Calculated properties

| compound | space group | system | theory | cell volume per atom [Å3/atom] | lab value |
|---|---|---|---|---|---|
| PbTi$_{2}$SnO$_{6}$ | P4/mmm | - | DFT-PBE | 12.4 | - |
| rock-salt baria | - | at 1 GPa | DFT (LDA) | 20.1 | - |
| nickel monoaluminide | R$\bar{3}$m | - | revPBE | 12.8 | NiAl (Pm-3m): volume = 11.96 Å³/atom (diffraction) |
| In$_{2}$AsSb | P$\bar{4}$m2 | - | MACE-MPA-0 (machine-learned potential) | 32.9 | - |
| gray arsenic | R$\bar{3}$m | - | DFT-PBE | 22.6 | volume = 21.52 Å³/atom (299 K, diffraction) |
| GeSiO$_{4}$ | I$\bar{4}$m2 | - | rigid-ion Morse (force field) | 9.6 | - |
| Ga$_{5}$Al$_{2}$SbAs$_{6}$ | R3m | at 4 GPa | MACE-MPA-0 (machine-learned potential) | 23.2 | - |
| CoAg$_{2}$Cu | Ama2 | +1% uniaxial strain along [010] | EAM (force field) | 14.6 | - |